Simulation summary

## CdZnSeTe (P3m1, no. 156), -3% isotropic strain within the (0001) plane
HSE results
atomic volume: 27.8 Å3/atom

## Hg<sub>2</sub>SeTe (R3m, no. 160)
DFT-LDA results
atomic volume: 31.0 Å3/atom

## wurtzite CdTe (P63mc)
AM05 results
atomic volume: 34.9 Å3/atom
experiment: CdTe (F-43m): volume 34.01 Å³/atom (diffraction)

## silicon carbide (Pnnm, no. 58), at a pressure of 6 GPa
r²SCAN results
atomic volume: 10.6 Å3/atom
experiment: SiC (24-layer polytype, R3m) at ambient pressure: volume 10.37 Å³/atom (diffraction)

## In<sub>4</sub>SiGe<sub>3</sub>P<sub>4</sub> (Cm, no. 8)
PET-MAD-S 1.6 (machine-learned potential) results
atomic volume: 24.6 Å3/atom

## TiNb<sub>2</sub>CN<sub>2</sub> (Amm2, no. 38)
AM05 results
atomic volume: 10.6 Å3/atom

## NbGaPd<sub>2</sub> (F222, no. 22)
MACE-MPA-0 (machine-learned potential) results
remark: doubtful: it relaxed to a cell whose proportions differ from the given one's by over 8%
atomic volume: 15.8 Å3/atom

## Hf2Ti2AsSb (I4mm)
r²SCAN results
atomic volume: 18.7 Å3/atom

## MgLaNi<sub>2</sub>P<sub>2</sub> (P-3m1, no. 164), -1% isotropic strain within the (11-20) plane
r²SCAN results
atomic volume: 15.8 Å3/atom

## MgHg<sub>2</sub>Zn<sub>2</sub>Te<sub>5</sub> (I-4m2, no. 119)
r²SCAN results
atomic volume: 32.3 Å3/atom

## HfSeTe (P3m1, no. 156), +2% isotropic strain within the (0001) plane
HSE06+D3(BJ) results
atomic volume: 26.8 Å3/atom

## K<sub>2</sub>BiF<sub>6</sub> (P-3m1, no. 164)
r²SCAN results
atomic volume: 16.4 Å3/atom